When Au7Ag (Pmmm) (+1.5% uniaxial strain along [001]) is calculated with DFT (PBE), the average volume per atom is 17.9 Å3/atom.
We ran DFT (PBE) on layered hexagonal AlN (P63/mmc) (-1.2% uniaxial strain along [0001]) and found that its computed direct band gap is 3.356 eV. Experiment gives AlN (F-43m) a smallest direct gap of 5.93 eV (film, spectroscopic ellipsometry).
We ran DFT (PBEsol) on V2WCrN2 (P4mm) and found that its computed VBM–CBM gap is 0.00 eV.
When MgNi2Ge2O8 (P-3c1) is calculated with r2SCAN meta-GGA, the net spin moment is 0.00 μB per atom.